First-principles data

Task: estimate the LDA result for Mo2SeTe3 (space group P3m1) (+0.8% uniaxial strain along [0001]).
Answer: calculated bandgap 0.59 eV

Q: What does revPBE give for K2NiF4-type Sr$_2$ZrO$_4$ (pressurized to 4 GPa)?
A: The calculated bandgap is 3.28 eV.

Task: estimate the HSE result for Mg3ZnO4 (space group Pm-3m).
Answer: calculated bandgap 3.96 eV

Q: What does LDA give for Sc$_6$AlN$_7$ (space group R$\bar{3}$m)?
A: The calculated bandgap is 0.00 eV.

Task: estimate the HSE06@PBE result for CdSnO$_3$ (space group C2/m).
Answer: calculated bandgap 2.02 eV
In experiments on CdSnO3 (Pnma), the band gap is 3.0 eV (powder).

Q: What does revPBE give for TiAgGa$_2$ (space group Fm$\bar{3}$m) (constrained to the TiAgAl$_2$ lattice)?
A: The calculated bandgap is 0.00 eV.

Task: estimate the LDA result for Si$_8$C$_7$Ge (space group P3m1) (pressurized to 1 GPa).
Answer: calculated bandgap 0.00 eV

Task: estimate the LDA result for ordered Ge$_{1.5}$Si$_{1.5}$N$_4$ (space group P$\bar{6}$) (biaxial ε$_∥$ = -3%, (0001) plane).
Answer: calculated bandgap 3.29 eV

Task: estimate the B3LYP result for ScInN2 (space group Pmm2).
Answer: calculated bandgap 2.94 eV

Q: What does GGA-PBEsol give for Pb2HfTiO6 (space group Pmm2) (+0.75% uniaxial strain along [010])?
A: The calculated bandgap is 2.23 eV.

Task: estimate the HSE result for Cs$_2$SnBr$_4$Cl$_2$ (space group I4/mmm) (constrained to the Rb$_2$SnBr$_4$Cl$_2$ lattice).
Answer: calculated bandgap 2.50 eV

Q: What does GGA-PBE give for HgBe$_3$S$_4$ (space group Cm)?
A: The calculated bandgap is 1.83 eV.

Task: estimate the LDA result for HfZr$_2$NbSe$_8$ (space group Pmm2).
Answer: calculated bandgap 0.00 eV

Task: estimate the r²SCAN result for ordered K$_{0.5}$Li$_{0.5}$NbO$_3$ (space group R3).
Answer: calculated bandgap 3.26 eV

Task: estimate the HSE result for ordered In$_{0.5}$Ga$_{0.5}$As (space group P3m1).
Answer: calculated bandgap 0.22 eV
Measurements on In0.5Ga0.5As (alloy, F-43m) find a band gap of 0.72 eV (polycrystal, 300 K, direct, n = 5e16 to 2.5e18 cm-3, photoconductivity).

Task: estimate the GGA-PBEsol result for cubic SrF$_2$ (+2% equibiaxial strain in (110), other strain components zero).
Answer: calculated bandgap 6.62 eV

Q: What does PBE0@PBE give for 4H-SiC (space group P63mc) (started as P63mc)?
A: The calculated bandgap is 3.83 eV.
When it is measured, the band gap is 3.26 eV (4H polytype).

Q: What does LDA give for AlInO$_3$ (space group R3c) (-4.5% [11$\bar{2}$0] uniaxial strain, lateral dimensions fixed)?
A: The calculated bandgap is 2.77 eV.

Q: What does rVV10 give for SrCePdO$_4$ (space group I4mm) (constrained to the SrCeNiO$_4$ lattice)?
A: The calculated bandgap is 0.00 eV.

Q: What does HSE06@PBE give for ordered Hg$_{0.5}$Zn$_{0.5}$S (space group P6$_3$mc)?
A: The calculated bandgap is 1.41 eV.

Q: What does GGA-PBE give for ordered W$_{0.5}$Mo$_{0.5}$O$_3$ (space group Cmm2) (pressurized to 3 GPa)?
A: The calculated bandgap is 1.11 eV.

Task: estimate the GGA-PBEsol result for ordered CaHf$_{0.5}$Zr$_{0.5}$O$_3$ (space group I4/m) (constrained to the Sr$_2$HfZrO$_6$ lattice).
Answer: calculated bandgap 3.85 eV

Q: What does HSE06@PBE give for HfZr3Se8 (space group Pmm2)?
A: The calculated bandgap is 1.29 eV.

Q: What does HSE give for ordered ScGa$_{0.5}$Al$_{0.5}$O$_3$ (space group P$\bar{6}$m2) (biaxial ε$_∥$ = -1.2%, (0001) plane)?
A: The calculated bandgap is 5.07 eV.